Calculated properties

Task: estimate the PET-OMAD-S (machine-learned potential) result for HfZr₃O₈ (hafnium zirconium oxide) [P1].
Answer: volume per atom 11 A^3/atom

Task: estimate the r²SCAN result for SbS [P-3m1].
Answer: calculated bandgap 0.0 eV

Q: What does SevenNet-0 (machine-learned potential) give for the Ni-Ag-Cu compound NiAg₃Cu₄ [P2/m]?
A: The formation energy is 0.1 eV/atom.

Task: estimate the PBEsol result for the Ni-Au-Cu-Sn compound Ni₂AuCuSn₄ [P3̄1m].
Answer: calculated bandgap 0.0 eV

Task: estimate the MACE-MPA-0 (machine-learned potential) result for Co2PdPtFe8 [C2/m] (remark: without LO-TO splitting).
Answer: ω_max(Γ) 259 1/cm

Q: What does r²SCAN give for the Y-Co-Sn compound Y₃Co₂Sn₄ [P6̄]?
A: The formation energy is -0.5 eV/atom.

Task: estimate the LDA result for the Mg-Pt-Ga-Sn compound Mg₄Pt₂GaSn [P6̄m2].
Answer: electronic DOS in a window of about ±0.2 eV centered on the Fermi energy 0.184 states/eV per atom

Q: What does r²SCAN give for Ag6Cu [C2/m] (+1.8% shear strain between [100] and [010])?
A: The strain energy E_s is 0.772 meV per atom and the shear stress component is 0.853 GPa.

Q: What does rev-vdW-DF2 give for WZrS₃Se [Pm]?
A: The formation energy is -1.0 eV/atom.

Task: estimate the r2SCAN+D4 result for C₆Al₂Cl₁₀N₂S₄ [P1̄] (0.5 GPa).
Answer: volume per atom 21 A^3/atom
Measurements on C6Al2Cl10N2S4 (P-1) at ambient pressure find a volume of 22.63 Å³/atom (293 K, diffraction).

Q: What does r²SCAN give for A15 Nb3Al [Pm-3n] (-1.5% uniaxial strain along [001])?
A: The calculated density is 7.309 g/cm³, the mean nearest-neighbor separation is 2.631 Å, the shortest Al nearest-neighbour distance is 2.881 Å, the longest Al bond length in the first coordination shell is 2.903 Å and the mean transverse normal strain is 0.601 %.
As measured, unstrained Nb3Al (Pm-3n) has a density of 7.2 g/cm³.

Task: estimate the MS1 result for the Co-Fe compound CoFe₇ [Fm3̄m] (remark: doubtful: the run may have ended in a false, metastable or unconverged electronic or spin state).
Answer: volume per atom 11 A^3/atom